Calculated properties

ScMnBi$_2$ (space group P$\bar{3}$m1, No. 164) was studied in r²SCAN, where its average volume per atom equals 26.0 Å3/atom.
KSnAs (space group P6$_3$mc, No. 186) was studied in GGA-PBE, where its average volume per atom equals 33.0 Å3/atom. As measured, KSnAs (P63mc) has a volume of 31.13 Å³/atom (diffraction).
Ag$_2$SrGeSe$_4$ (space group I222, No. 23) was studied in GGA-PBE, where its average volume per atom equals 26.5 Å3/atom.
Within r²SCAN, Th$_3$Mn$_2$Co$_2$Si$_4$ (space group I4mm, No. 107) is found to have an average volume per atom of 18.5 Å3/atom.